Computed values

compound, space group, functional, remark, formation enthalpy [eV per atom], expt.
Hf1 Mo1 Si4 W2, "Pm, monoclinic", DFT-LDA, doubtful: it includes the strain energy of another functional's geometry, -0.33, -
ordered MgHf0.5Zr0.5Pt2, "P4/mmm, tetragonal", SCAN, doubtful: it includes the strain energy of another functional's geometry, -1.20, -
ordered In0.25Ga0.75P0.5As0.5, "Pm, monoclinic", AM05, doubtful: it includes the strain energy of another functional's geometry, -0.29, -
Al1 Ga1 Se3, "Cc, monoclinic", WC, -, -0.68, -
In4GeS3, I4/mmm, DFT-LDA, doubtful: it includes the strain energy of another functional's geometry, -0.48, -
Al1 Ca1 Ni3 Zn1, "P2/m, monoclinic", MACE-MPA-0 (machine-learned potential), -, -0.36, -
FeC4O4, Ibam, DFT (r2SCAN), doubtful: it includes the strain energy of another functional's geometry, -0.66, "Fe3(CO)12 (P21/c): formation enthalpy = -1849 kJ/mol (298 K, high-temperature microcalorimetry)"
LaRhZnGe2, I-4m2, AM05, -, -0.70, -
Ge1 Sb1 Sc1 Se1, "P3m1, trigonal", SevenNet-l3i5+D3(BJ) (machine-learned potential), -, -0.58, -
Ga1 Rh2 Zn1, "P4/mmm, tetragonal", BEEF-vdW, -, -0.60, -
Cd1 Ga2 Se2, "R-3m, rhombohedral", MS-PBEl, doubtful: it relaxed to a cell whose proportions differ from the given one's by over 8%, -0.31, -
Al6 Fe1 Ga2, "P-62m, hexagonal", PET-OMat-S (machine-learned potential), -, -0.12, -